Q: What does GGA-PBEsol give for Zn3Pt3Si2 in Pmmm?
A: The cell volume per atom is 14.0 Å3/atom.

Task: estimate the LDA result for hcp Ru in P63/mmc (+0.75% biaxial strain in the (10-10) plane).
Answer: cell volume per atom 13.1 Å3/atom
In the lab, unstrained Ru (P63/mmc) shows a volume of 13.57 Å³/atom (diffraction).

Q: What does GGA-PBE give for GeC2O6 in C222?
A: The cell volume per atom is 10.8 Å3/atom.

Q: What does GGA-PBEsol give for KCd4P3 in R-3m (-3% biaxial strain in the (0001) plane)?
A: The cell volume per atom is 22.8 Å3/atom.
Experiment gives unstrained KCd4P3 (R-3m) a volume of 24.20 Å³/atom (200 K, diffraction).

Q: What does SevenNet-0+D3(BJ) (machine-learned potential) give for CuZrWO6 in P4_2nm?
A: The cell volume per atom is 11.9 Å3/atom.

Q: What does PW91 give for BaSrTi2O6 in Fm-3m?
A: The cell volume per atom is 12.6 Å3/atom.

Task: estimate the GGA-PBEsol result for Sc2AlGaSiO8 in Cm (-1% biaxial strain in the (010) plane).
Answer: cell volume per atom 10.2 Å3/atom

Task: estimate the GGA-PBEsol result for rhombohedral Sb.
Answer: cell volume per atom 29.9 Å3/atom
In the lab, it shows a volume of 30.21 Å³/atom (299 K, diffraction).